DFT results

In2Al3As5 [R3m] by HSEsol → theoretical band gap 1.49 eV
Re2Cr [P-3m1], +2.4% biaxial strain in (10-10), no Poisson relaxation by DFT (r2SCAN) → density of states within about 0.2 eV of the Fermi level 1.042 states/eV per atom
TiSnF8, 2D form by DFT-PBE → lattice constant a 5.725 Å, mean distance to the nearest neighbour 1.891 Å, height between the outermost atoms 3.797 Å
MoVSe4 [Cmmm] by DFT-PBE → formation energy -0.38 eV/atom
HfSn3O8 [Immm] by DFT-PBE → theoretical band gap 1.55 eV
Cu3S2Se [P-6m2], +2.4% axial strain along [0001] at fixed cross-section by DFT (LDA) → theoretical band gap 0.00 eV
Ba3SnTa2O9 [P-3m1] by MACE-MPA-0 (machine-learned potential) → formation energy -2.85 eV/atom
BiGa2AlN4 [Pm] by HSEsol → theoretical band gap 0.47 eV
TiTaMo6 [P4/mmm] by SevenNet-l3i5 (machine-learned potential) → shear modulus (Hill average) 40.65 GPa, Young's modulus (Hill average) 115.0 GPa, elastic constant C11 281.7 GPa, elastic constant C12 195.7 GPa, elastic constant C13 187.9 GPa, elastic constant C33 299.2 GPa
fcc In by DFT (LDA) → volume 24.3 Å³/atom; vs measured: In (I4/mmm): volume = 26.02 Å³/atom (diffraction)
GaBAs2 [P-4m2] by DFT (r2SCAN) → volume 18.0 Å³/atom
Ga2TeSe [P-3m1], +2.4% equibiaxial strain in (0001) by PBE+D3(BJ) → strain normal to the (0001) plane -1.647 %
ZrTiSe4 [P-4m2] by DFT-PBE → formation energy -0.90 eV/atom
Al4HfZrC5 [R3m], -2% equibiaxial strain in (0001) by DFT-PBEsol → lattice constant a 3.255 Å, lattice constant c 41.12 Å, density 5.779 g/cm³, mean distance to the nearest neighbour 2.056 Å, shortest distance from Hf to its first shell of neighbours 2.297 Å, longest distance from Hf to its first shell of neighbours 2.328 Å
SnPtS4, 2D form by hybrid DFT (HSE06) → electron affinity 4.57 eV
WMoO6 [P21/m], +2.25% equibiaxial strain in (001) by rev-vdW-DF2 → lattice constant a 3.927 Å, lattice constant b 3.822 Å, lattice constant c 13.76 Å, density 6.049 g/cm³, mean distance to the nearest neighbour 1.792 Å, shortest distance from W to its first shell of neighbours 1.709 Å
TiMoS3Se [P3m1] by DFT-PBE (remark: doubtful) → density of states within about 0.2 eV of the Fermi level 0.184 states/eV per atom
CoCu3 [R-3m], -4.5% biaxial strain in the (11-20) plane, other dimensions held by vdW-DF2 → theoretical band gap 0.00 eV
CsSrCl3 [Cmcm], -0.75% equibiaxial strain in (100) by DFT-PBEsol → longest distance from Cl to its first shell of neighbours 2.891 Å, strain normal to the (100) plane 0.513 %
Ge5S3Te2 [I4/mmm] by SevenNet-0 (machine-learned potential) (remark: without LO-TO splitting) → highest zone-center phonon frequency 195 cm-1
Ti2CSi [R-3m], -1.6% biaxial strain in the (0001) plane by DFT-PBE → density of states within about 0.2 eV of the Fermi level 0.458 states/eV per atom, mean Fermi velocity 4.038 10⁵ m/s
Au3In [Pm-3m] by DFT (r2SCAN) → lowest optical phonon at the zone centre (negative if imaginary) 44.64 cm⁻¹
MnFe [Pm-3m] by WC → density of states within about 0.2 eV of the Fermi level 1.126 states/eV per atom, mean Fermi velocity 3.103 10⁵ m/s, spin polarisation near the Fermi level 53.90 %, largest spin moment on one atom 1.623 μB
zinc-blende GaAs [F-43m], +4.5% [110] uniaxial strain by bond-order (force field) → lowest optical phonon at the zone centre (negative if imaginary) 297.1 cm⁻¹